Compound & Space group & System & lab value & Functional & Remark & Result \\
\hline
cubic Cu4Sn3Pb5 & #215 & - & - & r2SCAN meta-GGA & doubtful & near-Fermi-level density of states (DOS, window half-width ≈ 0.4 eV) 0.561 states/eV per atom; mixing energy relative to CuSn2 and CuPb2 in the Fm-3m structure 14.44 meV/atom \\
cubic VMn2As & #225 & P_As, 1/8 substitution & - & DFT-LDA & - & near-Fermi-level density of states (DOS, window half-width ≈ 0.4 eV) 0.575 states/eV per atom \\
tetragonal ordered Y4Ge2.5Sn0.5 & #82 & - & - & r2SCAN meta-GGA & - & near-Fermi-level density of states (DOS, window half-width ≈ 0.4 eV) 0.384 states/eV per atom \\
trigonal Sc3Rh2PdGa3 & #157 & - & - & DFT (PBEsol) & - & near-Fermi-level density of states (DOS, window half-width ≈ 0.4 eV) 0.672 states/eV per atom \\
rhombohedral La3Y5S8 & #166 & neutral H_i, supercell size: 32 atoms & - & r2SCAN meta-GGA & - & near-Fermi-level density of states (DOS, window half-width ≈ 0.4 eV) 0.456 states/eV per atom \\
monoclinic Zr4Ti7VMo4 & #12 & distant pair & - & HISS & doubtful: the cells may differ in a second way, such as a distortion that only some of them made, so their differences needn't come from the stated change & near-Fermi-level density of states (DOS, window half-width ≈ 0.4 eV) 0.966 states/eV per atom \\
LiCa4Sc3 & Cmmm & - & - & r²SCAN-L & - & near-Fermi-level density of states (DOS, window half-width ≈ 0.4 eV) 1.691 states/eV per atom \\
hexagonal Ca5Ir3O12 & #189 & Cl_O (4-fold site), 1/24 substitution & - & HISS & - & near-Fermi-level density of states (DOS, window half-width ≈ 0.4 eV) 0.163 states/eV per atom \\
Ca5Ge3O & Fmmm & - & - & r²SCAN+rVV10 & - & near-Fermi-level density of states (DOS, window half-width ≈ 0.4 eV) 0.522 states/eV per atom \\
tetragonal MnNi2 & #141 & - & - & r2SCAN meta-GGA & - & near-Fermi-level density of states (DOS, window half-width ≈ 0.4 eV) 0.653 states/eV per atom; spin polarization near the Fermi level -25.88 %; largest local magnetic moment (spin contribution) 3.648 Bohr magnetons \\
monoclinic Ba4PtPdBr2 & #10 & neutral v_Pt, supercell size: 32 atoms & - & r²SCAN+SOC & - & near-Fermi-level density of states (DOS, window half-width ≈ 0.4 eV) 0.554 states/eV per atom \\
tetragonal La2Ir4InAs3 & #115 & - & - & DFT (PBEsol) & - & near-Fermi-level density of states (DOS, window half-width ≈ 0.4 eV) 0.495 states/eV per atom \\
rock-salt FeO & - & - & ordered moment 4.03 μB (for Fe, for the composition Fe₀.₉₉O, at 8 K, by neutron diffraction, on a powder) & rSCAN & - & near-Fermi-level density of states (DOS, window half-width ≈ 0.4 eV) 0.665 states/eV per atom; spin polarization near the Fermi level -99.86 %; largest local magnetic moment (spin contribution) 3.674 Bohr magnetons \\
rhombohedral Ge14SbSe20 & #148 & - & - & HISS & - & near-Fermi-level density of states (DOS, window half-width ≈ 0.4 eV) 0.357 states/eV per atom \\
orthorhombic Ag2In & #62 & neutral C_i, supercell size: 24 atoms & - & DFT (PBEsol) & - & near-Fermi-level density of states (DOS, window half-width ≈ 0.4 eV) 0.273 states/eV per atom \\
hexagonal Sc2SbSe & #187 & Sn_Sb, 1/12 substitution & - & r²SCAN+D3(BJ)-ATM & - & near-Fermi-level density of states (DOS, window half-width ≈ 0.4 eV) 0.463 states/eV per atom \\
orthorhombic Ir2Si & #62 & Zn_Si, 1/8 substitution & - & r2SCAN meta-GGA & - & near-Fermi-level density of states (DOS, window half-width ≈ 0.4 eV) 0.445 states/eV per atom \\
tetragonal IrRhNi2 & #119 & Au_Rh, 1/9 substitution & - & BEEF-vdW & - & near-Fermi-level density of states (DOS, window half-width ≈ 0.4 eV) 1.426 states/eV per atom \\
Nb2GaC MAX phase & - & F_C, 1/8 substitution & - & r2SCAN meta-GGA & - & near-Fermi-level density of states (DOS, window half-width ≈ 0.4 eV) 0.374 states/eV per atom \\
VMoPt4Si6 & Pm & neutral Pt vacancy (site 1 of 4), 24-atom cell & - & DFT (PBEsol) & - & near-Fermi-level density of states (DOS, window half-width ≈ 0.4 eV) 0.284 states/eV per atom \\
cubic HfFe4Pd & #216 & neutral Hf_Pd, supercell size: 24 atoms & - & r2SCAN meta-GGA & - & near-Fermi-level density of states (DOS, window half-width ≈ 0.4 eV) 0.673 states/eV per atom; spin polarization near the Fermi level -48.05 %; net μ_spin per cell 35.31 Bohr magnetons; largest local magnetic moment (spin contribution) 2.579 Bohr magnetons \\
trigonal Hf2TaS2Se4 & #156 & neutral v_S (next to 3 Ta), supercell size: 36 atoms & - & r²SCAN+D3(BJ) & - & near-Fermi-level density of states (DOS, window half-width ≈ 0.4 eV) 0.214 states/eV per atom \\
monoclinic Ca2Ir2GaAl & #15 & Ag_Ir, 1/8 substitution & - & r²SCAN+SOC & - & near-Fermi-level density of states (DOS, window half-width ≈ 0.4 eV) 0.419 states/eV per atom \\
trigonal Ba3Sr3AgZn2 & #157 & neutral Sr_Ba, supercell size: 27 atoms & - & DFT (PBEsol) & - & near-Fermi-level density of states (DOS, window half-width ≈ 0.4 eV) 1.222 states/eV per atom \\